* Y$_{2}$Pd$_{4}$Ga$_{3}$ (Cmce): r2SCAN atomic volume 18 Å³/atom
* Ag$_{2}$HgSiO$_{4}$ (Pmn2$_{1}$): r2SCAN atomic volume 14 Å³/atom
* SrGeO$_{3}$ (P2$_{1}$/c): r2SCAN atomic volume 15 Å³/atom; vs measured: SrGeO3 (C2/c): volume 15.91 Å³/atom (293 K, diffraction)
* Sc$_{5}$Mo$_{2}$ (C2/m): r2SCAN atomic volume 21 Å³/atom
* Hg$_{2}$CdTe$_{2}$Se (Cmc2$_{1}$): r2SCAN atomic volume 33 Å³/atom
* Mg2IrAl3 (P63/mmc): r2SCAN atomic volume 17 Å³/atom
* Mg$_{3}$CdTe$_{4}$ (P$\bar{4}$3m): r2SCANh atomic volume 34 Å³/atom
* Ti$_{5}$Si$_{4}$ (Pnma): PBEsol atomic volume 15 Å³/atom
* Ti7Se (Fm-3m): r2SCAN atomic volume 17 Å³/atom
* tetragonal scheelite BiVO$_{4}$ (I4$_{1}$/a): r2SCAN atomic volume 13 Å³/atom; vs measured: BiVO4 (Pbcn): volume 13.51 Å³/atom (diffraction)
* EuIrIn$_{2}$ (Cmcm): r2SCAN atomic volume 23 Å³/atom
* Fe$_{5}$Ge$_{2}$ (R$\bar{3}$m): r2SCAN atomic volume 12 Å³/atom
* FePd2Cu (P4/mmm): r2SCAN atomic volume 14 Å³/atom
* Ag$_{3}$O$_{4}$ (P2$_{1}$/c): r2SCAN atomic volume 13 Å³/atom; vs measured: volume 12.84 Å³/atom (diffraction)
* ZnGaPS (Pmn2$_{1}$): r2SCAN atomic volume 20 Å³/atom
* La$_{5}$Sn$_{2}$O$_{12}$ (C2/m): r2SCAN atomic volume 16 Å³/atom
* L10 MnGa (P4/mmm): r2SCAN atomic volume 14 Å³/atom
* Tl2MgSiTe4 (I-42m): r2SCAN atomic volume 32 Å³/atom
* RbBiClF3 (Pbca): r2SCAN atomic volume 20 Å³/atom
* YCoGe (Pnma): r2SCAN+rVV10 atomic volume 18 Å³/atom
* Na$_{2}$AsSe$_{2}$S (C2/m): vdW-DF3-opt2 atomic volume 26 Å³/atom
* Ti$_{5}$N$_{2}$ (C2/c): LDA atomic volume 12 Å³/atom
* Cd2AuGaSe4 (I-42m): r2SCAN+rVV10 atomic volume 26 Å³/atom
* NaPb2BiO6 (R3): HSE06 atomic volume 14 Å³/atom